Computed values

wolframite-type magnesium molybdate, substitutional Sn impurity at the Mg site, 1 out of 4 by hybrid DFT (HSE06) -> computed largest spacing between adjacent energy levels near the Fermi level 3.322 eV, computed energy gap between occupied and unoccupied states 0.000 eV; vs experiment: undoped MgMoO4 (C2/m): band gap = 4.97 eV (single crystal, optical absorption edge)
ordered Rb0.5K0.5Cl in Fm-3m, No. 225, substitutional Na impurity at the Rb site, 1 out of 8 by hybrid DFT (HSE06) -> computed largest spacing between adjacent energy levels near the Fermi level 6.168 eV, computed energy gap between occupied and unoccupied states 6.168 eV
Pb2Sn2SeTe3 in C2/m, No. 12 by hybrid DFT (HSE06) -> computed largest spacing between adjacent energy levels near the Fermi level 0.557 eV, computed energy gap between occupied and unoccupied states 0.557 eV
orthorhombic zinc silicon nitride, substitutional Ru impurity at the Zn site, 25% Ru-doped by r2SCAN+D3(BJ) -> computed largest spacing between adjacent energy levels near the Fermi level 0.744 eV, computed energy gap between occupied and unoccupied states 0.000 eV
CsH6AsC2Se2 in C2/c, No. 15 by hybrid DFT (HSE06) -> computed largest spacing between adjacent energy levels near the Fermi level 3.454 eV, computed energy gap between occupied and unoccupied states 3.454 eV
layered lithium niobite, substitutional As impurity at the O site, 1 out of 16 by DFT (PBEsol) -> computed largest spacing between adjacent energy levels near the Fermi level 1.171 eV, computed energy gap between occupied and unoccupied states 0.000 eV
Ga3Al3P4As2 in Pm, No. 6, neutral Al self-interstitial, 24-atom simulation cell by DFT (r2SCAN) -> computed largest spacing between adjacent energy levels near the Fermi level 0.692 eV, computed energy gap between occupied and unoccupied states 0.000 eV
Zn7S6Se in Cm, neutral Zn vacancy (site 3 of 7), 28-atom cell by hybrid DFT (HSE06) (remark: doubtful: the run may have ended in a false, metastable or unconverged electronic or spin state) -> computed largest spacing between adjacent energy levels near the Fermi level 3.073 eV, computed energy gap between occupied and unoccupied states 0.000 eV
Cd2GeAs4 in Pnma, No. 62 by DFT-LDA (remark: doubtful: the k-points may have missed a band edge, or a crossing of bands) -> computed largest spacing between adjacent energy levels near the Fermi level 0.306 eV, computed energy gap between occupied and unoccupied states 0.306 eV
Ga3N2P in Cm by r2SCAN0 -> computed largest spacing between adjacent energy levels near the Fermi level 2.011 eV, computed energy gap between occupied and unoccupied states 2.011 eV
2H-SnS2 in P-3m1, Te substituting for S, 1 in 18 by Hartree-Fock -> computed largest spacing between adjacent energy levels near the Fermi level 7.407 eV, computed energy gap between occupied and unoccupied states 7.407 eV; vs experiment: undoped SnS2 (CdI2 type, P-3m1): band gap = 2.21 eV (single crystal, 300 K, indirect, allowed transitions, optical absorption)
SnPtS3Se in Cm, Sb substituting for Se (next to 3 Sn), 1 in 6 by HLE17 -> computed largest spacing between adjacent energy levels near the Fermi level 0.568 eV, computed energy gap between occupied and unoccupied states 0.000 eV
Hf3N2O3 in Cmc2_1, No. 36, substitutional S impurity at the N site (3-fold site), 1 out of 8 by hybrid DFT (HSE06) -> computed largest spacing between adjacent energy levels near the Fermi level 3.791 eV, computed energy gap between occupied and unoccupied states 0.000 eV
K2ScInO4 in P2/m, No. 10, substitutional S impurity at the O site (next to 2 In and 1 Sc), 1 out of 16 by r2SCAN+rVV10 -> computed largest spacing between adjacent energy levels near the Fermi level 3.394 eV, computed energy gap between occupied and unoccupied states 3.394 eV
strontium hafnate (SrHfO3) in R-3c, No. 167, substitutional Sb impurity at the Hf site, 1 out of 6 by hybrid DFT (HSE06) -> computed largest spacing between adjacent energy levels near the Fermi level 3.495 eV, computed energy gap between occupied and unoccupied states 1.202 eV, total spin magnetic moment of the cell 1 μB, largest atomic spin magnetic moment 0.231 μB; vs experiment: undoped SrHfO3 (cubic perovskite, Pm-3m): band gap = 6.1 eV
yttrium scandate (YScO3) in Imma, No. 74, substitutional Ba impurity at the Y site, 1 out of 6 by r2SCAN-L -> computed largest spacing between adjacent energy levels near the Fermi level 3.865 eV, computed energy gap between occupied and unoccupied states 0.000 eV; vs experiment: YScO3 (phase not stated): band gap = 5.8 eV (film, co-sputtered on Ge)
Y4Al4O11 in Pm, No. 6, substitutional La impurity at the Y site (site 1 of 4), 1 out of 8 by HISS -> computed largest spacing between adjacent energy levels near the Fermi level 3.445 eV, computed energy gap between occupied and unoccupied states 3.078 eV
ZrSe3 in P21/m by hybrid DFT (HSE06) -> computed largest spacing between adjacent energy levels near the Fermi level 1.080 eV, computed energy gap between occupied and unoccupied states 1.080 eV; vs experiment: optical gap = 1.25 eV (ZrSe3 type)
chalcopyrite zinc tin phosphide in I-42d, No. 122, substitutional Bi impurity at the P site, 12.5% Bi-doped by DD-RSH-CAM -> computed largest spacing between adjacent energy levels near the Fermi level 0.810 eV, computed energy gap between occupied and unoccupied states 0.810 eV; vs experiment: undoped ZnSnP2 (chalcopyrite, I-42d): band gap = 1.6 eV (direct, approximate value)
In4Al3P7 in R3m, No. 160, neutral antisite P on the Al sublattice (site 2 of 3), 42-atom simulation cell by HSE12s -> computed largest spacing between adjacent energy levels near the Fermi level 0.747 eV, computed energy gap between occupied and unoccupied states 0.747 eV
InGa2P2As in Pmm2, No. 25, substitutional S impurity at the As site (next to 4 Ga), 1 out of 4 by hybrid DFT (HSE06) -> computed largest spacing between adjacent energy levels near the Fermi level 1.287 eV, computed energy gap between occupied and unoccupied states 0.000 eV
CdZn4SeTe4 in Cm, No. 8, neutral Te vacancy (site 3 of 4), 30-atom simulation cell by HSE06@PBE -> computed largest spacing between adjacent energy levels near the Fermi level 1.089 eV, computed energy gap between occupied and unoccupied states 1.089 eV
silver thioarsenate (Ag3AsS4) in Pmn2_1, No. 31 by GW (G₀W₀@PBEsol) (remark: doubtful) -> computed largest spacing between adjacent energy levels near the Fermi level 0.959 eV
Hf2TiSSe5 in P3m1, No. 156, neutral Hf vacancy (next to 3 S and 3 Se), 36-atom simulation cell by r2SCAN+D3(BJ)-ATM (remark: doubtful: the cells may differ in a second way, such as a distortion that only some of them made, so their differences needn't come from the stated change) -> computed largest spacing between adjacent energy levels near the Fermi level 0.328 eV, computed energy gap between occupied and unoccupied states 0.328 eV
nickel tungstate (NiWO4) in P2/c, No. 13 by hybrid DFT (HSE06) (remark: not the ground state) -> computed largest spacing between adjacent energy levels near the Fermi level 3.640 eV, computed energy gap between occupied and unoccupied states 3.640 eV, largest atomic spin magnetic moment 1.757 μB; vs experiment: optical gap = 3.0 eV (from a Tauc plot that assumes an indirect gap, at room temperature, by optical absorption, on a platelet of compacted powder), ordered moment = 2.25 μB (for Ni, by neutron diffraction, on a single crystal)
manganese sulfide (MnS) in I-4m2, No. 119, substitutional In impurity at the Mn site, 1 out of 16 by hybrid DFT (HSE06) -> computed largest spacing between adjacent energy levels near the Fermi level 2.049 eV, computed energy gap between occupied and unoccupied states 0.669 eV, total spin magnetic moment of the cell 4 μB, largest atomic spin magnetic moment 4.447 μB
Cs4TlCl5 in I4 by DFT (PBEsol) -> computed largest spacing between adjacent energy levels near the Fermi level 4.168 eV, computed energy gap between occupied and unoccupied states 4.168 eV
stannite-type CZTSe by HSEsol (remark: doubtful) -> computed largest spacing between adjacent energy levels near the Fermi level 0.544 eV; vs experiment: Cu2ZnSnSe4 (I-4): band gap = 1.05 eV (single crystal, electrolyte electroreflectance)
Li3YAs2 in C2/m, No. 12 by DFT (r2SCAN) -> computed largest spacing between adjacent energy levels near the Fermi level 0.476 eV, computed energy gap between occupied and unoccupied states 0.476 eV
SrLa2O4 in Fd-3m, No. 227, substitutional S impurity at the O site, 1 out of 16 by hybrid DFT (HSE06) -> computed largest spacing between adjacent energy levels near the Fermi level 4.570 eV, computed energy gap between occupied and unoccupied states 4.570 eV
Mg6SiO8 in Fm-3m, neutral O vacancy (6-fold site), 60-atom cell by DFT (r2SCAN) -> computed largest spacing between adjacent energy levels near the Fermi level 3.315 eV, computed energy gap between occupied and unoccupied states 3.315 eV
Zn23CdS4Se20 in R3 by hybrid DFT (HSE06) -> computed largest spacing between adjacent energy levels near the Fermi level 2.424 eV, computed energy gap between occupied and unoccupied states 2.424 eV